DFT (PBEsol) gives nickel(II) titanate (NiTiO3) (R32) (-1.5% biaxial strain in the (0001) plane) (remark: not the ground state) a largest local spin magnetic moment μ_spin of 1.484 Bohr magnetons, an E_strain of 4.497 meV/atom and a mean in-plane stress σ_∥ (positive = tensile) of -4.720 GPa. As measured, unstrained NiTiO3 (R-3) has an ordered moment of 2.3 μB (for Ni, neutron diffraction).
MACE-MPA-0 (machine-learned potential) gives Ag2InO4 (I4_1/a) a cell volume per atom of 12.4 Å³ per atom.
hybrid DFT (HSE06) gives MoIrCuAl5 (P3m1) a calculated E_gap of 0.00 eV.
DFT (PBEsol) predicts that TiTa2Se4 (C2/m) has a calculated E_gap of 0.00 eV.
DFT (r2SCAN) predicts that Sc2SSe2 (I4_1md) (at 2 GPa) has an energy at which optical absorption first reaches 10 per micrometre of 2.838 eV, a R(589 nm) of 19.80 %, an index of refraction at 589 nm of 2.603, a k (589 nm) of 0.000, an index of refraction at 193 nm of 1.446 and a k (193 nm) of 1.332.
DFT (PBEsol) predicts that Co2O (Pnnm) has a compression modulus of 192 GPa.
CAM-B3LYP gives Mg2BeS2Te (Cmc2_1) a calculated lowest direct bandgap of 6.770 eV.
DFT (PBEsol) gives TiFeNiAl (F-43m) (remark: doubtful) a largest local spin magnetic moment μ_spin of 0.104 Bohr magnetons.
PET-OMAD-S+D3(BJ) (machine-learned potential) predicts that Cu2AlBSe4 (I-4) has an arithmetic mean of the Voigt and Reuss shear moduli of 34.69 GPa, a Hill-averaged Young's modulus of 92.13 GPa, an elastic stiffness c11 of 118.8 GPa, an elastic stiffness c12 of 73.89 GPa, an elastic stiffness c13 of 74.54 GPa and an elastic stiffness c33 of 118.9 GPa.
WC predicts that ZrNb3MoN5 (Imm2) (remark: doubtful: it includes the strain energy of another functional's geometry) has a formation energy from the elements of -1.36 eV atom⁻¹.
DFT (PBEsol) predicts that La4Rh2Cu3Au (Cm) (-1% biaxial strain in the (001) plane) has a calculated E_gap of 0.00 eV.
N12 gives LuSbO4 (I41/amd) a formation energy from the elements of -2.23 eV atom⁻¹.
SevenNet-l3i5 (machine-learned potential) gives MoVPt2Se8 (P2) (remark: doubtful: it includes the strain energy of another functional's geometry) a formation energy from the elements of -0.46 eV atom⁻¹.
DFT (LDA) gives ordered PbMgS0.5Se1.5 (P3m1) (remark: doubtful: it includes the strain energy of another functional's geometry) a formation energy from the elements of -0.77 eV atom⁻¹.
DFT (PBEsol) gives Fe2Mn3Pt2Ni (Pmm2) (+3% biaxial strain in the (001) plane) a cell volume per atom of 12.4 Å³ per atom.
DFT (LDA) gives SrAg6F8 (R-3) a calculated E_gap of 0.66 eV.
DFT (r2SCAN) predicts that Sr2ZrO2Se2 (I4/mmm) has a formation energy from the elements of -2.82 eV atom⁻¹.
DFT (PBEsol) predicts that Ti4BC (Imma) has a density of electronic states g(E) within roughly 0.4 eV on either side of the Fermi level of 0.696 states/eV per atom.
r2SCAN+D3(BJ) gives ordered Hf0.8Zr0.2S1.2Se0.8 (P3m1) (at 0.5 GPa) a directional harmonic mean hole mass ⟨1/m_h*⟩⁻¹ of 0.341 m₀.
DFT (PBEsol) predicts that FeNi (P4/mmm) (on the lattice of FePt) has an element-resolved orbital moment for the most magnetic element of 0.072 Bohr magnetons.
PBE0 predicts that SnPt3S8 (C2/m) (-1.2% biaxial strain in the (100) plane) has a calculated lowest direct bandgap of 2.631 eV.
vdW-DF-cx gives Mn2Pd3Ni3 (Pmmm) a calculated E_gap of 0.00 eV.
hybrid DFT (HSE06) predicts that tritin tetroxide (Sn3O4) (P2_1/c) (-0.75% uniaxial strain along [001]) has a calculated E_gap of 2.48 eV. Experiment gives Sn3O4 (P21/c) a band gap of 2.46 eV (powder, nanostructure, UV-vis diffuse reflectance).
SevenNet-0 (machine-learned potential) gives La4SiSbS2 (Imma) a lowest optical phonon frequency at Γ (imaginary shown as negative) of 41.88 cm^-1.
SevenNet-0 (machine-learned potential) predicts that Nb3MoCu2Al6 (P3m1) (+1.5% shear strain between [11-20] and [0001]) has an E_strain of 0.415 meV/atom and a shear stress τ of 0.594 GPa.
DFT (PBEsol) predicts that Y2Mn2CSi2 (C2/m) (spins ferromagnetic) has a density of electronic states g(E) within roughly 0.2 eV on either side of the Fermi level of 0.699 states/eV per atom, a spin polarization near E_F of -10.70 % and a largest local spin magnetic moment μ_spin of 0.506 Bohr magnetons.
DFT (r2SCAN) predicts that ordered In0.8Al0.2P0.6Sb0.4 (Imm2) has a compression modulus of 60 GPa.
optPBE-vdW predicts that RhNiCu2Al4 (Imm2) (remark: doubtful: it includes the strain energy of another functional's geometry) has a relative energy E_rel (reference: Amm2 ordering) of 5.772 meV/atom.
SevenNet-0 (machine-learned potential) gives YZrNO2 (I212121) (remark: without LO-TO splitting) an ω_max(Γ) of 722 cm^-1.
v2-sregTM gives Co3BSn (Pm-3m) (+0.75% shear strain between [001] and [110]) a density of electronic states g(E) within roughly 0.2 eV on either side of the Fermi level of 0.702 states/eV per atom.
HSE06+D3(BJ) gives GeGaPSe (P3m1) a calculated E_gap of 0.84 eV.
DFT (r2SCAN) predicts that Pt5Cu2Al7 (Cmmm) (-1.6% biaxial strain in the (001) plane) has a cell volume per atom of 13.8 Å³ per atom.